DFT results

r²SCAN gives ScAu4Sn (P6/mmm) a volume of 19.4 Å³ per atom.

TM gives Co2GaGe (Fm-3m) (ε_biax = +4.5% in the (001) plane) a volume of 12.2 Å³ per atom.

r²SCAN predicts that LaOs2Si2 (I4/mmm) has a volume of 18.0 Å³ per atom.

SCAN gives Cs2SnCl5Br (I4mm) a volume of 32.2 Å³ per atom.

HSE predicts that Sn4Ge7Si (P3m1) has a volume of 26.5 Å³ per atom.

r²SCAN predicts that Au2SrYZn2 (C2/m) has a volume of 22.9 Å³ per atom.

HSE12+SOC predicts that eta-AuSn4 (Ccce) (-0.8% uniaxial strain along [001]) has a volume of 25.0 Å³ per atom. Experiment gives unstrained AuSn4 (Aea2) a volume of 24.84 Å³/atom (diffraction).

r²SCAN gives Ni2PtZn3Zr3 (P-62m) a volume of 16.1 Å³ per atom.

DFT-LDA gives F2HNa (R-3m) a volume of 10.9 Å³ per atom. As measured, it has a volume of 11.98 Å³/atom (diffraction).

r2SCAN+rVV10+SOC gives Cu2PSe4 (I-42m) a volume of 21.9 Å³ per atom.

r²SCAN predicts that WAlO4 (Cmmm) (-1.5% uniaxial strain along [001]) has a volume of 9.8 Å³ per atom. In the lab, unstrained WAlO4 (C2/m) shows a volume of 9.78 Å³/atom (diffraction).

HSEsol gives Y2ScPt6Pd3 (C2/m) a volume of 16.2 Å³ per atom.

HSE gives MgIn2O4 (Cmcm) a volume of 11.6 Å³ per atom.

HSE predicts that Au2Nb (P6/mmm) (at 12 GPa) has a volume of 16.2 Å³ per atom. In the lab, Au2Nb (P6/mmm) at ambient pressure shows a volume of 16.89 Å³/atom (diffraction).

HSE gives CaYZn (I4mm) a volume of 28.8 Å³ per atom.

SOGGA11 predicts that ordered Mg2Pd3Sb0.5As0.5 (C2/m) has a volume of 16.8 Å³ per atom.